{"formula": "Na2IrBr6", "sg": "Fm-3m", "xc": "DFT-PBEsol", "formation energy [eV per atom]": -0.90}
{"formula": "magnesium niobium oxide (Mg2Nb2O7)", "sg": "C2/m", "xc": "HSE06+BSE", "median energy of the optical transitions [eV]": 8.494}
{"formula": "ScSb (scandium monoantimonide)", "sg": "P4/mmm", "xc": "optB86b-vdW", "volume [Å³ per atom]": 23.2, "expt.": "ScSb (Fm-3m): volume 25.05 Å³/atom (diffraction)"}
{"formula": "ordered In0.5Ga0.5As", "sg": "Cmmm", "case": "on the lattice of InGaSb2", "xc": "DFT-HSE06", "calculated band gap [eV]": 0.00, "expt.": "unstrained In0.5Ga0.5As (alloy, F-43m): band gap 0.81 eV"}
{"formula": "Hf2OCl5", "sg": "I4/mmm", "xc": "DFT-HSE06", "remark": "doubtful: it includes the strain energy of another functional's geometry", "formation energy [eV per atom]": -2.03}
{"formula": "ZrSnS2Se2", "sg": "P3m1", "case": "-1.2% biaxial strain in the (0001) plane", "xc": "PET-MAD-S 1.6+D3(BJ) (machine-learned potential)", "energy relative to the unstrained cell [meV/atom]": 3.083, "mean in-plane stress, positive in tension [GPa]": -1.760}
{"formula": "Pt2CoPdNi4Si4", "sg": "Amm2", "xc": "DFT-PBEsol", "volume [Å³ per atom]": 12.1}
{"formula": "FeMn2Si2", "sg": "Immm", "case": "on the lattice of FeTi2Si2", "xc": "DFT-PBEsol", "magnetic moment [μB per atom]": 1.35}
{"formula": "Ti-Mo-Ru compound Ti5MoRu4", "sg": "P4/mmm", "case": "+4.5% shear strain between [001] and [110]", "xc": "DFT-r2SCAN", "mean distance to the nearest neighbour [Å]": 2.604, "shortest distance from Ru to its first shell of neighbours [Å]": 2.587, "longest distance from Ru to its first shell of neighbours [Å]": 2.733}
{"formula": "beta-sodium azide", "xc": "DFT-HSE06", "electron effective mass [electron masses]": 1.36}
{"formula": "Ir-Ga-Al compound Ir6GaAl5", "sg": "Cmmm", "xc": "SevenNet-0 (machine-learned potential)", "volume [Å³ per atom]": 13.9}
{"formula": "La2NOCl", "sg": "P3m1", "case": "on the lattice of Ac2NOCl", "xc": "DFT-r2SCAN", "shear modulus (Hill average) [GPa]": 21.44, "Young's modulus (Hill average) [GPa]": 53.10, "elastic constant C11 [GPa]": 81.02, "elastic constant C12 [GPa]": 30.75, "elastic constant C13 [GPa]": 10.90}
{"formula": "MnCdGe2As4", "sg": "I-4", "xc": "MACE-MPA-0 (machine-learned potential)", "volume [Å³ per atom]": 25.2}
{"formula": "Ni", "sg": "Fm-3m", "xc": "DFT-PBEsol", "elastic constant C12 [GPa]": 186.1, "elastic constant C44 [GPa]": 151.1, "largest spin moment on one atom [μB]": 0.676, "Poisson's ratio (Hill average)": 0.295, "longitudinal speed of sound in a polycrystal [km/s]": 6.356, "transverse speed of sound in a polycrystal [km/s]": 3.426, "expt.": "C12 147 GPa (single crystal, bulk value, ultrasonic), C44 118.5 GPa (single crystal, magnetically saturated), ordered moment 0.6 μB (fcc, for Ni, 0 K, neutron diffraction), Poisson's ratio 0.3 (fcc, 298 K), longitudinal speed of sound 5.79 km/s, transverse speed of sound 2.96 km/s (293 K, isotropic solid)"}
{"formula": "Li5PSe", "sg": "P4/mmm", "case": "on the lattice of Li5PS", "xc": "DFT-PBEsol", "electron effective mass [electron masses]": 0.48}
{"formula": "moissanite-6H (carborundum)", "case": "+2.25% shear strain between [1-100] and [11-20]", "xc": "GFN1-xTB (tight binding)", "calculated smallest direct gap [eV]": 2.922, "expt.": "unstrained SiC (cubic, F-43m): smallest direct gap 6.0 eV (300 K)"}
{"formula": "double perovskite strontium aluminum tantalate", "sg": "Fm-3m", "case": "+1.5% biaxial strain in the (110) plane", "xc": "DFT-r2SCAN", "density [g/cm³]": 6.581, "mean distance to the nearest neighbour [Å]": 2.096, "shortest distance from Al to its first shell of neighbours [Å]": 1.919, "longest distance from Al to its first shell of neighbours [Å]": 1.954, "strain normal to the (110) plane [%]": -0.863}
{"formula": "calcium lanthanum palladium silicide (CaLa3Pd2Si2)", "sg": "P1", "xc": "SevenNet-l3i5 (machine-learned potential)", "volume [Å³ per atom]": 25.6}
{"formula": "chromium molybdenum nitride (Cr4MoN3)", "sg": "P6_3/mmc", "xc": "DFT-r2SCAN", "density of states within about 0.4 eV of the Fermi level [states/eV per atom]": 0.497, "largest spin moment on one atom [μB]": 2.661}
{"formula": "ordered PbS0.4Se0.2Te0.4", "sg": "I4mm", "case": "at 0.5 GPa", "xc": "PET-MAD-S 1.6 (machine-learned potential)", "volume [Å³ per atom]": 30.8}
{"formula": "ordered AuGaS1.5Te0.5", "sg": "C2", "xc": "PBEsol+D3(BJ)", "hole mass (harmonic mean over directions) [m_e]": 0.460}
{"formula": "KBe4As3", "sg": "P4/mmm", "xc": "PBE0-1/3", "calculated smallest direct gap [eV]": 2.586}
{"formula": "Cs2BiSbO4", "sg": "C2", "xc": "DFT-PBEsol", "hole mass (harmonic mean over directions) [m_e]": 3.532}
{"formula": "Y8AlSb3Te4", "sg": "R-3m", "xc": "MACE-MPA-0 (machine-learned potential)", "elastic constant C44 [GPa]": 46.49, "Poisson's ratio (Hill average)": 0.262, "longitudinal speed of sound in a polycrystal [km/s]": 4.118, "transverse speed of sound in a polycrystal [km/s]": 2.340, "elastic Debye temperature [K]": 250.3}
{"formula": "iron cobalt copper boride (Fe4CoCu3B4)", "sg": "Amm2", "xc": "DFT-PBEsol", "volume [Å³ per atom]": 8.9}
{"formula": "zinc-blende aluminium nitride", "case": "+1.5% shear strain between [110] and [001]", "xc": "DD-RSH-CAM", "calculated smallest direct gap [eV]": 6.240, "expt.": "AlN (F-43m): smallest direct gap 5.93 eV (film, spectroscopic ellipsometry)"}
{"formula": "Mg-Co-Pb compound Mg2Co2Pb", "sg": "P4/mbm", "xc": "SevenNet-l3i5 (machine-learned potential)", "remark": "doubtful: it relaxed to a cell whose proportions differ from the given one's by over 8%", "shear modulus (Hill average) [GPa]": 22.39, "Young's modulus (Hill average) [GPa]": 60.49, "elastic constant C11 [GPa]": 114.3, "elastic constant C12 [GPa]": 64.75, "elastic constant C13 [GPa]": 53.14, "elastic constant C33 [GPa]": 68.91}
{"formula": "Co (cobalt metal)", "sg": "P4_132", "case": "-3% biaxial strain in the (110) plane", "xc": "PET-OMat-S (machine-learned potential)", "energy relative to the unstrained cell [meV/atom]": 20.02, "mean in-plane stress, positive in tension [GPa]": -10.07}
{"formula": "NaHTe", "sg": "P2_1/m", "xc": "DFT-r2SCAN", "remark": "doubtful", "hole mass (harmonic mean over directions) [m_e]": 0.591}
{"formula": "europium nickel antimonide (EuNi4Sb2)", "sg": "P4_2/mnm", "xc": "DFT-r2SCAN", "magnetic moment [μB per atom]": 1.01}
{"formula": "LaRhTl4Si2", "sg": "P4/mmm", "xc": "DFT-PBEsol", "remark": "without LO-TO splitting", "highest zone-center phonon [cm⁻¹]": 472}
{"formula": "NaMg2AlSeS3", "sg": "Cm", "case": "+2% biaxial strain in the (010) plane", "xc": "DFT-r2SCAN", "energy relative to the unstrained cell [meV/atom]": 3.465, "mean in-plane stress, positive in tension [GPa]": 1.231}